Computed values

PBE+D3(BJ) predicts that a nanosheet of InGaSe₂ in Pm, No. 6 (1-layer) has a calculated electronic band gap of 1.67 eV.

PBE gives a neutral C vacancy defect (site 1 of 2) in SnC (tin monocarbide) in P6₃mc, No. 186 (32-atom cell, Sn-rich growth conditions) a defect formation enthalpy ΔH_f of 1.99 eV.

PBE gives the (101̄0) surface plane of SnSiC₂ in P6₃mc, No. 186 (t_film = 5.8 Å) a surface energy γ of 1.49 J/m^2.

HSE06 gives a neutral As interstitial in Al3NPAs in Imm2 (30-atom cell) a calculated energy of the lowest unoccupied state relative to the highest occupied state of 0.797 eV, a net spin magnetization integrated over the cell of 0.999 Bohr magnetons and a largest on-site spin moment of 0.288 Bohr magnetons.

LDA predicts that Bi substituting for Sb (next to 8 Cu and 4 Ni) in Ni3Cu3Sb2 in P-4m2 (1 in 8) (remark: doubtful: it includes the strain energy of another functional's geometry) has a ΔE_sub of 1.04 eV.

LDA gives NbW in P2₁/m, No. 11 an average DOS within approximately ±0.2 eV of the Fermi level of 0.649 states/eV per atom.

PBEsol predicts that Sr₂ZnTeO₆ in Fm3̄m, No. 225 (remark: doubtful) has a calculated electronic band gap of 1.34 eV. Experiment gives Sr2ZnTeO6 (C2/m) a band gap of 4.14 eV (powder, 298 K, diffuse reflectance).

r²SCAN gives a nanosheet of In₃AlGa₂Se₄Te₂ (remark: doubtful) a conduction band minimum below the vacuum level of 3.77 eV.

PBE predicts that the (112̄0) surface plane of Mg₂PBr in R3m, No. 160 (t_film = 12.7 Å) has a calculated min. direct gap of 1.012 eV.

PET-MAD-S 1.6 (machine-learned potential) predicts that P substituting for Te (site 1 of 2) in Cu2CdGeTe4 in C2 (under +0.75% of biaxial strain in the (110) plane, 1 in 20) has a ΔE_sub of 0.74 eV.

rSCAN predicts that tetragonal tungsten silicide in I4/mmm, No. 139 has an average DOS within approximately ±0.4 eV of the Fermi level of 0.103 states/eV per atom.

r²SCAN gives Cl substituting for S (next to 1 Nb and 2 W) in a sheet of NbW₂S₆ (substitution level 1/30) a ΔE_sub of -0.35 eV.

PBEsol+D3 predicts that the (112̄0) surface plane of Mg₃ZnS₄ in R3̄m, No. 166 (t_film = 9.1 Å) has a conduction band minimum below the vacuum level of 3.60 eV.

LDA predicts that a nanosheet of In₂SeS in R3m, No. 160 (1-layer) (remark: doubtful) has a VBM depth below vacuum of 6.09 eV.

PET-OMAD-S (machine-learned potential) predicts that Zn substituting for Al in NiAl₂ in P3̄m1, No. 164 (substitution level 1/18) has a ΔE_sub of 0.33 eV.

r2SCAN+rVV10 gives a neutral Pb vacancy defect in PbTe (lead monotelluride) in I4/mmm, No. 139 (32-atom supercell at +1% (001) epitaxial strain) (remark: doubtful: the moment doesn't fit the electron count, so bands are partly filled on this k-mesh) a net spin magnetization integrated over the cell of 0.761 Bohr magnetons and a largest on-site spin moment of 0.095 Bohr magnetons.